CuTe2Cl [Pcca]; optB86b-vdW; calculated Eg^dir: 0.56 eV
AgZrNS [Pmmn]; HSE06; calculated Eg^dir: 2.41 eV; calculated fundamental gap including spin–orbit effects: 2.27 eV
BaMnSc2S5 [Cmcm]; r2SCAN; calculated Eg^dir: 1.23 eV
Sn2Se3 [Pnma]; r2SCAN+rVV10; calculated Eg^dir: 0.58 eV
bertrandite Be4Si2O7(OH)2; r2SCAN; calculated Eg^dir: 6.80 eV
Mn2BeSi3 [P4mm]; r2SCAN; calculated Eg^dir: 1.09 eV
VF5 [P21], no spin; r2SCAN+U+rVV10; calculated Eg^dir: 3.31 eV
CuZnGaS3 [C222]; HSE06; calculated Eg^dir: 2.17 eV; calculated fundamental gap including spin–orbit effects: 2.17 eV
Li4HfF8 [Pnma]; HSE06; calculated Eg^dir: 9.40 eV; calculated fundamental gap including spin–orbit effects: 9.40 eV
MnCr2O4 [Fd-3m]; HSE06; calculated Eg^dir: 4.19 eV; vs lab value: band gap = 2.5 eV (single crystal, 10 K, optical conductivity onset from reflectivity)
PtOF2 [C2/m]; r2SCAN+rVV10; calculated Eg^dir: 2.04 eV
pyrite-type RuTe2; HSE06; calculated Eg^dir: 1.02 eV; calculated fundamental gap including spin–orbit effects: 0.72 eV; vs lab value: band gap = 0.39 eV (single crystal, optical absorption)
BaCu2O3 [I41/amd]; HSE06; calculated Eg^dir: 2.73 eV; calculated fundamental gap including spin–orbit effects: 2.73 eV
(CO2)3(Cl2) [R-3c]; HSE06; calculated Eg^dir: 4.36 eV
RaGeF6 [F-43m]; HSE06; calculated Eg^dir: 8.76 eV
Ca3NbO5 [P21/c]; r2SCAN; calculated Eg^dir: 1.57 eV